Calculated properties

Compound  Symmetry  System  Method  Remark  Result  experimental value
cinnabar (HgS)  #154  -2.25% (10-10) biaxial strain  r2SCAN+D3(BJ)  -  electron band mass 0.53 m0  unstrained HgS (sphalerite, F-43m): electron mass 0.045 m_e
moissanite-6H (CSi)  -  relaxed from P63mc polymorph 2  DFT-PBEsol  -  average volume per atom 10.3 A^3/atom  volume 10.36 Å³/atom (6-layer polytype, diffraction)
tetragonal HfO8Si2Zr  #119  -1.5% (110) biaxial strain  DFT-PBE  -  directionally averaged hole effective mass (harmonic mean) 2.156 m0  -
tetragonal HfO6RuSr2  #124  +1.2% (001) biaxial strain  DFT-PBE  -  strain perpendicular to the (001) plane -0.625 %  -
GeBi2Sb2Te7  P-3m1  -  DFT-r2SCAN  doubtful: it includes the strain energy of another functional's geometry  enthalpy of formation -0.15 eV atom⁻¹  -
L10 GaMn  -  at 9 gigapascals  DFT-PBE  -  volume change -5.504 %  -
matlockite-type BiBrO  -  -  r2SCAN+D3(BJ)  -  directionally averaged hole effective mass (harmonic mean) 0.982 m0  -
pyrite O2Ti  -  at 8 gigapascals  DFT-PBE  doubtful  directionally averaged hole effective mass (harmonic mean) 0.758 m0  O2Ti (anatase, I41/amd) at ambient pressure: hole mass 0.8 m_e (298 K)
tetragonal CdLaO4Sc  #107  -  CHGNet 0.3.0 (machine-learned potential)  -  average volume per atom 14.6 A^3/atom  -
Ti2N2ClBr  Pmm2  +1.5% biaxial strain in the (001) plane, other dimensions held  PBE+D3(BJ)  -  ΔE vs. the undeformed cell 5.680 meV/atom; average in-plane stress (σxx + σyy)/2 (tensile > 0) 3.538 GPa  -
tetragonal Al4Au4BaTa  #99  -  DFT-PBE  -  density of states within about 0.2 eV of the Fermi energy 0.522 states/eV per atom  -
trigonal CdHgTe2  #156  -  Stillinger-Weber (force field)  -  average volume per atom 33.8 A^3/atom  -
BaSrNiSbO6  F-43m  -  DFT-r2SCAN  doubtful  density of states within about 0.2 eV of the Fermi energy 0.153 states/eV per atom  -
trigonal GaIn3Se2Te2  #156  -  r2SCAN+D3(BJ)  -  electron band mass 0.13 m0  -
hexagonal FMg2ScSe3  #187  +3% biaxial (0001) strain at constant perpendicular cell length  DFT-PBEsol  without LO-TO splitting  ω_max(Γ) 324 cm⁻¹  -
tetragonal GeSnTe2  #123  +3% biaxial (001) strain at constant perpendicular cell length  DFT-r2SCAN  -  ΔE vs. the undeformed cell 20.59 meV/atom; average in-plane stress (σxx + σyy)/2 (tensile > 0) 3.509 GPa  -
monoclinic CoMnSb4  #10  uniaxial [100] strain of +2%, laterally clamped  DFT-PBEsol  -  average nearest-neighbour interatomic distance 2.552 Å; shortest Mn nearest-neighbour distance 2.605 Å; d_max from Mn to its first coordination shell 2.628 Å  -
tetragonal O4SiW  #123  at 5 gigapascals  MS2  -  computed band gap Eg 0.00 eV  -
cubic Pt  #225  -  DFT (LDA)  doubtful  density of states within about 0.4 eV of the Fermi energy 1.454 states/eV per atom  -
hexagonal InNi2  #194  lattice parameters set to Cu2In values  DFT-r2SCAN  -  density of states within about 0.2 eV of the Fermi energy 0.773 states/eV per atom; maximum local spin moment 0.001 Bohr magnetons  -
tetragonal HfO8Ti3  #111  -  DFT-r2SCAN  -  electron band mass 2.23 m0  -
tetragonal CaLi2O7Ta2  #139  -  DFT-PBE  -  directionally averaged hole effective mass (harmonic mean) 1.597 m0  -
orthorhombic Cu2O8SSe  #38  -2% (001) biaxial strain  DFT-PBEsol  -  d_max from Se to its first coordination shell 1.694 Å; strain perpendicular to the (001) plane 1.766 %  -
rhombohedral Ge2SSe  #166  -  MACE-MPA-0 (machine-learned potential)  -  Voigt–Reuss–Hill shear modulus 32.61 GPa; modulus of elasticity (Hill average) 83.86 GPa; elastic stiffness constant C11 106.3 GPa; elastic stiffness constant C12 35.96 GPa; elastic stiffness constant C13 53.01 GPa; elastic stiffness constant C33 90.23 GPa  -
MnFe7  Cmmm  +1% biaxial strain in the (010) plane, other dimensions held  WC  -  net magnetic moment μ 2.01 Bohr magnetons per atom  -
hexagonal Au3Mg  #194  -  PBE+D3(BJ)  -  computed band gap Eg 0.00 eV  -
elpasolite Cl6Cs2LaNa  #225  -  DFT-PBE  -  computed band gap Eg 4.43 eV  -
monoclinic I2SSi  #12  -  DFT-PBE  doubtful: it includes the strain energy of another functional's geometry  enthalpy of formation -0.04 eV atom⁻¹  -
MoTe4W  -  2D form, strained -2% along both in-plane axes  PBE0@PBE  -  E_vac − E_CBM 2.94 eV  -
monoclinic HfSe4V  #10  +1.5% (100) biaxial strain  PBE+D3(BJ)  doubtful: the average over energy may be far from the value at the Fermi level itself, and can even change the other way  density of states within about 0.2 eV of the Fermi energy 0.482 states/eV per atom; spin polarization P close to the Fermi level 76.39 %  -
hexagonal MoN2Ti  #187  -  DFT-PBE  -  product of resistivity and electron mean free path in the ab plane 9.457 10⁻¹⁶ Ω m²; ρλ figure of merit for c-axis transport 14.25 10⁻¹⁶ Ω m²  -
Ba2CdGe2O7  P-421m  on the lattice of Ba2ZnGe2O7  DFT (LDA)  -  directionally averaged hole effective mass (harmonic mean) 1.537 m0  -